Computed values

According to rigid-ion Morse (force field), Ba2SnTiO6 [Fm-3m] (-2% biaxial strain in the (001) plane) has a ΔE vs. the undeformed cell of 8.679 meV atom⁻¹ and an average in-plane stress (σ_xx + σ_yy)/2 (tensile > 0) of -5.377 GPa.
According to DFT (PBEsol), full-Heusler AlFe2Ta has an E_form of -0.50 eV per atom.
At the rigid-ion Morse (force field) level, cubic perovskite barium titanium oxide (1.5 GPa) shows a cell volume per atom of 12.7 Å³/atom. In experiments on BaTiO3 (Pm-3m) at ambient pressure, the volume is 13.61 Å³/atom (diffraction).
According to PET-OMat-S (machine-learned potential), trigonal Al2Cr3Ta5C6 [P3m1] (+1.5% (0001) biaxial strain) has a ΔE vs. the undeformed cell of 6.192 meV atom⁻¹ and an average in-plane stress (σ_xx + σ_yy)/2 (tensile > 0) of 5.555 GPa.
According to TPSS, monoclinic MoWP2As2 [Cm] (under uniaxial strain of -1% in the [001] direction) has an average DOS within approximately ±0.2 eV of the Fermi level of 0.181 states/eV per atom.
At the DFT (PBE) level, TaNbVN3 [P3m1] (at 4 GPa) shows an average DOS within approximately ±0.4 eV of the Fermi level of 0.298 states/eV per atom.
According to HSE06@PBE, cubic ZrPbSr2O6 [Fm-3m] has a calculated band-gap energy of 4.39 eV.
At the DFT (r2SCAN) level, trigonal AlCuAg [P3m1] (6 GPa) shows a volume change of -4.485 %.
At the rev-vdW-DF2 level, trigonal Sn3VS7Se [P3m1] (+2% biaxial strain parallel to (0001), zero out-of-plane strain) shows a magnetic moment of 0.08 μ_B/atom.
According to DFT (PBEsol), cubic Ba4Se3O [Pm-3m] has a bulk modulus K of 43 GPa.
At the vdW-DF-cx level, rhombohedral GaPbNi4Mn2 [R-3m] shows an average DOS within approximately ±0.2 eV of the Fermi level of 0.581 states/eV per atom, a spin polarization ratio near the Fermi energy of -15.35 % and a maximum local spin moment of 3.488 μB.
According to DFT (PBEsol), monoclinic PdPtTi2Si4 [Pm] has an average DOS within approximately ±0.2 eV of the Fermi level of 0.438 states/eV per atom.
According to PET-MAD-S 1.6 (machine-learned potential), orthorhombic GaTh [Pnma] (under uniaxial strain of -1.5% in the [001] direction) has a cell volume per atom of 24.6 Å³/atom. Experiment gives unstrained GaTh (Pnma) a volume of 25.58 Å³/atom (diffraction).
At the DFT (PBEsol) level, cubic perovskite calcium titanium oxide (1.5 GPa) (remark: doubtful) shows a directional harmonic mean hole mass ⟨1/m_h*⟩⁻¹ of 1.122 m0.
At the revPBE level, a 2D slab of Bi2SeTe2 shows an E_vac − E_CBM of 4.55 eV.
At the PBE+D3(BJ) level, monoclinic ReMoS4 [Cm] (+1% (100) biaxial strain) shows an average DOS within approximately ±0.2 eV of the Fermi level of 0.478 states/eV per atom, a ΔE vs. the undeformed cell of 1.985 meV atom⁻¹ and an average in-plane stress (σ_xx + σ_yy)/2 (tensile > 0) of 1.802 GPa.
According to SevenNet-l3i5 (machine-learned potential), ferroelectric orthorhombic zirconium oxide has a modulus of rigidity (Hill average) of 89.58 GPa, a polycrystalline Young's modulus (Hill) of 232.6 GPa, a relative total energy (P21/c phase taken as zero) of 23.79 meV atom⁻¹, a Poisson's ratio (Voigt–Reuss–Hill average) of 0.298, a longitudinal sound velocity v_l (polycrystalline) of 7.348 km/s and a polycrystalline shear wave velocity of 3.939 km/s. Experiment gives ZrO2 (phase not stated) a shear modulus of 95 GPa (ceramic, 298 K, dense, CaO-stabilised), a Young's modulus of 190 GPa (298 K), a Poisson's ratio of 0.31 (298 K), a longitudinal speed of sound of 7020 m/s (ceramic, sample density 5.70 g/cm3) and a transverse speed of sound of 3660 m/s (ceramic, sample density 5.70 g/cm3).
According to DFT (r2SCAN), a 2D slab of NiCoO4 (uniaxially strained by +2% along a shortest lattice vector) has a magnetic moment of 0.17 μ_B/atom.
At the MACE-MPA-0 (machine-learned potential) level, Hf2ZrCN2 [I4/mmm] shows a cell volume per atom of 12.0 Å³/atom.
According to DFT (PBEsol), monoclinic ordered Ge1.5Si1.5N4 [C2] (under uniaxial strain of -3% in the [001] direction) has a ΔE vs. the undeformed cell of 5.894 meV atom⁻¹ and a uniaxial stress (tension positive) of -5.910 GPa.
According to DFT (r2SCAN), NiZn2V6O18 [P-1] has a magnetic moment of 0.07 μ_B/atom.
According to DFT (LDA), trigonal W2Ta2Se5Te3 [P3m1] (+4.5% (0001) biaxial strain) (remark: doubtful: the average over energy may be far from the value at the Fermi level itself, and can even change the other way) has an average DOS within approximately ±0.4 eV of the Fermi level of 0.375 states/eV per atom.
According to DFT (r2SCAN), Mo2S3Se [P3m1] (-1% uniaxial strain along [1-100]) has a calculated band-gap energy of 0.81 eV. In experiments on Mo2S3Se (alloy, P63/mmc), the optical gap is 1.79 eV (1 layer, photoluminescence).
At the PW91 level, cubic boron antimonide (BSb) [F-43m] shows a directional harmonic mean hole mass ⟨1/m_h*⟩⁻¹ of 0.206 m0.
According to DFT (PBE), a 2D slab of ordered InSe0.5S0.5 has an effective mass of electrons of 0.21 m0.
According to DFT (LDA), tetragonal MoMnBa2O6 [I4/mmm] (remark: not the ground state) has a magnetic moment of 0.44 μ_B/atom.
At the revPBE level, tetragonal Co6FeMn [P4/mmm] (in the MnFePt6 lattice) shows a magnetic moment of 2.19 μ_B/atom.
According to DFT (PBE), ScLuO3 [P3m1] (+1.2% biaxial strain in the (0001) plane) has a cell volume per atom of 12.1 Å³/atom.
According to DFT (PBEsol), trigonal LISe (LiInSe2) [P3m1] has a calculated density of 4.524 g/cm3, an average nearest-neighbor distance of 2.516 Å, a lattice parameter along the a axis of 4.172 Å, a cell parameter along the c axis of 6.810 Å and a mean bond length between the Se site and its 4 nearest neighbours of 2.573 Å. Experiment gives LiInSe2 (orthorhombic, Pna21) a density of 4.47 g/cm³.
At the AM05 level, a 2D slab of indium(II) telluride (InTe) shows an E_vac − E_CBM of 3.81 eV.
According to DFT (PBEsol), trigonal Mg2SrAs2 [P-3m1] has an effective mass of electrons of 0.36 m0.
According to PBE+U, tetragonal Ni2MgF8 [I422] has a lattice parameter along the a axis of 5.124 Å and a cell parameter along the c axis of 9.735 Å.